First-principles data

Formula  Symmetry  Method  Mean atomic volume [A^3/atom]  lab value
TiMo6  R-3m  GGA-PBEsol  15  -
AlPO4  I-4  GGA-PBEsol  16  volume = 12.94 Å³/atom (diffraction)